Simulation summary

With WC, we obtain for the (1 1 1) Pd6Zn2B surface (space group Fm-3m) (18.3-Å-thick slab) a D(E) averaged from about 0.2 eV below to about 0.2 eV above E_F of 0.271 states/eV per atom. With DFT (r2SCAN), we obtain for SmTlS2 (space group R-3m) a magnetic moment per atom of 1.26 μB/atom. With WC, we obtain for the (0 1 0) wolframite-type GaNbO4 surface (16.7-Å-thick slab) (remark: doubtful: it includes the strain energy of another functional's geometry) an E_surf of 1.30 J/m^2. Experiment gives TiO2 (P42/mnm) a formation enthalpy of -3.261 eV/atom (298 K, CODATA review of thermochemical data). Calculations on TiO2-II (space group Pbcn) with DFT (r2SCAN) yield a formation enthalpy of -3.36 eV/atom. Calculations on Hg substituting for In in La2InBi5 (space group Cmmm) (1 in 4) with PET-OMat-S (machine-learned potential) yield a substitution energy E_sub of 0.05 eV. With DFT (PBEsol), we obtain for the (10-10) Hf2Zr7 surface (space group P-62m) (7.5-Å-thick slab) a D(E) averaged from about 0.2 eV below to about 0.2 eV above E_F of 1.631 states/eV per atom. With DFT (r2SCAN), we obtain for a Cd substitutional on Sn in Ba5Al5Sn (space group P-6m2) (substituted fraction x = 1/4) a length of lattice vector a of 6.069 Å, a c-axis length of 11.28 Å, an average distance from the dopant site to its 5 nearest neighbors of 3.609 Å and a volume change per atom of 0.452 %. Calculations on W4S6TeSe (space group Pm) with GFN1-xTB (tight binding) (remark: doubtful: it relaxed to a cell whose proportions differ from the given one's by over 8%) yield a conduction-band effective mass of 0.73 m₀. With r2SCAN+rVV10, we obtain for a neutral interstitial H atom in YC (space group C2/m) (C-rich case, periodic cell with 24 atoms) an energy of formation of -1.23 eV. With PET-OMat-S (machine-learned potential), we obtain for a neutral S antisite on the Se site (site 2 of 2) in W3ReS4Se4 (space group Pmm2) (24-atom host supercell, chemical potentials taken from the elemental phases) (remark: doubtful: it includes the strain energy of another functional's geometry) an energy of formation of -0.51 eV. Calculations on Co5NiAg2 (space group Cm) with PBEsol+DMFT yield a largest paramagnetic-state d-shell local moment at long times of 1.200 Bohr magnetons and a largest instantaneous d-electron local moment of 1.720 Bohr magnetons. With EAM (force field), we obtain for Ni2Cu7 (space group P-31m) an average volume per atom of 11.7 Å^3/atom. With optB88-vdW, we obtain for a neutral La-on-Ru antisite (7-fold site) in La8Ru3Pt2 (space group P-1) (26-atom cell) a D(E) averaged from about 0.4 eV below to about 0.4 eV above E_F of 0.895 states/eV per atom. With DFT (r2SCAN), we obtain for the (0 1 0) MgZn4Se4Te surface (space group Imm2) (4.1-Å-thick slab) an E_surf of 0.34 J/m^2. With DFT (r2SCAN), we obtain for the (101) surface of Ag7Cu3 (space group P4/mmm) (8.4 Å film) a work function φ of 4.23 eV. With DFT (LDA), we obtain for a neutral vacant Ni site in ScNi2Si (space group P6_3/mmc) (cell size N_atoms = 32) a D(E) averaged from about 0.4 eV below to about 0.4 eV above E_F of 0.560 states/eV per atom. With DFT (PBEsol), we obtain for Pd6Ge2S (space group P-62m) (remark: without LO-TO splitting) a highest Γ-point phonon frequency of 235 cm^-1. With mBEEF, we obtain for a (110) film of ScIrGa2 (about 8 Å thick (on the ordered crystal's own axes), with Hf for the outermost Sc) a work function φ of 3.90 eV. Calculations on a Ge substitutional on Ni in delta-Al3Ni2 (space group P-3m1) (substituted fraction x = 1/12) with WC (remark: doubtful: it includes the strain energy of another functional's geometry) yield a substitution energy E_sub of 1.90 eV. With DFT (r2SCAN), we obtain for Pd2TeSe6 (space group P-31m) a D(E) averaged from about 0.4 eV below to about 0.4 eV above E_F of 0.462 states/eV per atom. With DFT (r2SCAN), we obtain for Hf substituting for Zr (14-fold site) in Zr5Si3 (space group Fmmm) (1 in 20) a substitution energy E_sub of 0.15 eV. Calculations on Bi3Sb5P6Se2 (space group Cm) with DFT (LDA) (remark: doubtful: it includes the strain energy of another functional's geometry) yield a formation enthalpy of 0.02 eV/atom. Calculations on a Hg substitutional on Ga (site 1 of 3) in InGa3Te3Se (space group P3m1) (substituted fraction x = 1/12) with DFT (LDA) (remark: doubtful: it includes the strain energy of another functional's geometry) yield a substitution energy E_sub of 0.80 eV. With vdW-DF2, we obtain for full-Heusler TiRu2Si a K_0 of 204 GPa.